{"formula": "Hf3Se8Ta", "sg": "R-3m", "xc": "HSE06+D3(BJ)", "near-Fermi-level density of states (DOS, window half-width ≈ 0.4 eV) [states/eV per atom]": 0.213}
{"formula": "MoS2 (molybdenum(IV) sulfide)", "sg": "P6_3mc", "observed": "MoS2 (P63/mmc): formation enthalpy = -276.1 kJ/mol, or -0.9539 eV/atom (single crystal, 298 K)", "xc": "LDA", "remark": "doubtful: it includes the strain energy of another functional's geometry", "formation enthalpy [eV per atom]": -0.82}
{"formula": "YSc2Sb3", "sg": "I4/mmm", "xc": "r²SCAN", "volume per atom [Å³ per atom]": 27.1}
{"formula": "NaBeSb", "sg": "P4/nmm", "case": "on the lattice of NaBeAs", "xc": "HSE06", "calculated energy gap [eV]": 0.82}
{"formula": "Al3Ni4W", "sg": "I4/mmm", "xc": "RPA@r²SCAN", "formation enthalpy [eV per atom]": -0.34}
{"formula": "AgCu", "sg": "Pmma", "xc": "HSE06", "calculated energy gap [eV]": 0.00}
{"formula": "Co2CuHf4", "sg": "R-3m", "xc": "r²SCAN", "mass density [g/cc]": 12.32, "unit-cell edge length a [angstrom]": 4.431, "mean first-shell distance at the Hf site [angstrom]": 2.915}
{"formula": "InLu2Si2", "sg": "Immm", "xc": "AM05", "near-Fermi-level density of states (DOS, window half-width ≈ 0.2 eV) [states/eV per atom]": 0.433}
{"formula": "GaNbZr", "sg": "I4/mmm", "case": "uniaxial strain ε = +3% along [110]", "xc": "rSCAN", "near-Fermi-level density of states (DOS, window half-width ≈ 0.2 eV) [states/eV per atom]": 0.840}
{"formula": "GaNi5P", "sg": "P4/mmm", "case": "-0.8% (100) biaxial strain", "xc": "AM05", "near-Fermi-level density of states (DOS, window half-width ≈ 0.2 eV) [states/eV per atom]": 0.183}
{"formula": "beta-trilithium phosphate", "sg": "Pmn2_1", "case": "uniaxial strain ε = -3% along [100]", "observed": "unstrained Li3PO4 (Pnma): optical gap = 8.37 eV (single crystal, 78 K, optical absorption edge at K = 100 cm-1)", "xc": "GW (G₀W₀@PBEsol)", "calculated direct band gap [eV]": 9.027}
{"formula": "Mn4Co3Ni", "sg": "I4/mmm", "xc": "PBEsol", "volume per atom [Å³ per atom]": 11.3}